Calculated properties

formula	symmetry	system	experiment	functional	remark	result
CoAuIn4	R-3m	-1.2% biaxial strain in the (10-10) plane	-	CHGNet 0.3.0 (machine-learned potential)	-	cell volume per atom 21.9 Å3/atom
ordered Ge0.5Si2.5N4	I-4	+3% biaxial strain in the (001) plane, other dimensions held	-	DFT-PBE	-	mean biaxial stress (tension positive) 14.58 GPa
Ga2InN3	R3	+0.8% uniaxial strain along [0001]	-	mBJ	-	electron effective mass 0.19 m_e
AgInSn	I4mm	-	-	MACE-MPA-0 (machine-learned potential)	without LO-TO splitting	highest-frequency Γ mode without LO–TO splitting 94 cm⁻¹
51R-silicon carbide	-	-0.8% biaxial strain in the (0001) plane	unstrained SiC (phase not stated): electron mass 0.6 m_e (mean value)	DFT-PBE	-	electron effective mass 0.49 m_e
ordered Sc0.8Ga0.2N	R-3m	-	-	DFT-PBE	-	calculated smallest valence-to-conduction band gap at the same k-point 1.331 eV
cubic RbCdF3	Pm-3m	-	-	SCAN	-	cell volume per atom 17.0 Å3/atom
IrNi3CuAl5	P4mm	-	-	SevenNet-0 (machine-learned potential)	-	cell volume per atom 12.8 Å3/atom
ordered In0.25Al0.75N	P3m1	at 2 GPa	-	DFT-PBEsol	-	frequency of the lowest Γ-point optical mode (negative values denote imaginary frequencies) 92.87 cm⁻¹; direction-averaged optical dielectric constant 5.342
SiSn	Pmm2	-	-	DFT-PBE	doubtful	N(E) within ~0.2 eV of EF 0.076 states/eV per atom
Hf4AgCu	C2/m	-	-	MACE-MPA-0 (machine-learned potential)	-	ΔEf -0.13 eV atom⁻¹
CaAl2	I4/mmm	-	CaAl2 (Fd-3m): volume 21.49 Å³/atom (diffraction)	LAK	-	cell volume per atom 21.9 Å3/atom